Computed values

compound, symmetry, case, functional, remark, result, observed
manganese disulfide, -, "2D slab, bilayer, 180° twist, S on top of S", DFT-LDA, -, density of states within about 0.2 eV of the Fermi level 0.489 states/eV per atom; spin polarisation near the Fermi level -20.37 %; largest spin moment on one atom 2.621 μB, -
In1 K2 O2 Se2 Tl1, #25, 1/1 superlattice, DFT (PBEsol), -, density of states within about 0.4 eV of the Fermi level 0.207 states/eV per atom, -
ordered Sn0.5Ge0.5S0.5Te0.5, #26, -, rev-vdW-DF2, -, theoretical band gap 0.2 eV, -
indium monoselenide, -, "2D slab, bilayer, 180° twist, Se on top of Se", PBE+D3, -, electron affinity 4.6 eV, -
AlGaAs2, P3m1, 1 + 1 superlattice, DFT (PBEsol), -, density 4.488 g/cm³; mean distance to the nearest neighbour 2.453 Å; lattice constant a 4.000 Å; lattice constant c 6.585 Å; mean distance from Ga to its 4 nearest neighbours 2.456 Å; mean distance from Al to its 4 nearest neighbours 2.456 Å, -
Au3CuSn4, P2/m, -, r²SCAN+rVV10, -, density of states within about 0.4 eV of the Fermi level 0.333 states/eV per atom, -
C2 K2 Pt1, #164, -, rSCAN, doubtful, hole mass (harmonic mean over directions) 0.467 m_e, -
Ni3 S1 Se1, #146, 1/1 superlattice, PET-OMat-S (machine-learned potential), -, elastic Debye temperature 362.9 K, -
indium monotelluride, -, "2D slab, parallel-stacked bilayer with Te in the hollow position", HSE06@PBE, -, theoretical band gap 1.5 eV, -
ordered Ta0.5Nb0.5N, #44, 1/1 superlattice, MACE-MPA-0 (machine-learned potential), -, volume 11 Å³ per atom, -
As1 Ba1 Cd1 F1, #129, -, DFT (PBE), -, mean electron mass 0.25 electron masses, -
Cu3 Se1 Te1, #6, 2/2 superlattice, DFT (PBEsol), -, density 7.527 g/cm³; mean distance to the nearest neighbour 2.494 Å; lattice constant a 5.802 Å; lattice constant b 3.892 Å; lattice constant c 7.762 Å; β of the conventional cell 90.41 °, -
F1 La1 Te1, #186, -, WC, doubtful: it includes the strain energy of another functional's geometry, energy of formation -2.5 eV per atom, -
Ge2 Ni1 Pd1 Pt2 Si2, #6, 2/2 superlattice, DFT (PBEsol), -, volume 15 Å³ per atom, -
rock-salt ZnS, Fm-3m, -, DFT (PBE), -, volume 17 Å³ per atom, "ZnS (16-layer polytype, P63mc): volume = 19.78 Å³/atom (diffraction)"
Co1 Cu4 Ni1 Sn2, #38, 1/1 superlattice, DFT (PBEsol), -, density of states within about 0.4 eV of the Fermi level 0.585 states/eV per atom, -